PBEsol predicts that CdSnGe2O7 (space group C2) has a volume of 13.0 Å³ per atom.

PBE+SOC predicts that hexagonal La₂O₃ (space group P3̄m1) (+1% (0001) biaxial strain) has a calculated band gap of 3.74 eV. When unstrained La2O3 (P-3m1) is measured, the band gap is 5.5 eV (optical edge).

PET-OMat-S (machine-learned potential) predicts that orthorhombic NbLiO₃ (space group Amm2) has a volume of 13.0 Å³ per atom. When NbLiO3 (R3c) is measured, the volume is 10.55 Å³/atom (diffraction).

PBEsol predicts that rocksalt YSb (space group Fm3̄m) (remark: without LO-TO splitting) has a highest zone-center phonon frequency of 169 cm⁻¹.

r2SCAN+D4 predicts that trigonal InNaBr₄ (space group P3m1) (-1.5% uniaxial deformation along [112̄0]) has a volume of 27.5 Å³ per atom. In experiments on unstrained InNaBr4 (P212121), the volume is 32.80 Å³/atom (diffraction).

PET-OMat-S (machine-learned potential) gives tetragonal YAgSi₂O₆ (space group P4/mmm) (pressure: 4 GPa) a shear modulus (Hill average) of 133.1 GPa, a Young's modulus (Hill average) of 337.5 GPa, an elastic constant C11 of 363.8 GPa, an elastic constant C12 of 171.3 GPa, an elastic constant C13 of 190.2 GPa and an elastic constant C33 of 347.1 GPa.

WC gives orthorhombic ordered Sn₀.₅Ge₀.₂₅Si₀.₂₅ (space group Pmm2) (+1% (001) biaxial strain) a density of states within about 0.2 eV of the Fermi level of 0.060 states/eV per atom.

r2SCAN gives monoclinic FeLiSe₂O₈ (space group C2/m) a calculated gap between filled and empty bands at the mesh's k-points, which can be wider than the band gap (0 if under 0.1 eV) of 1.44 eV.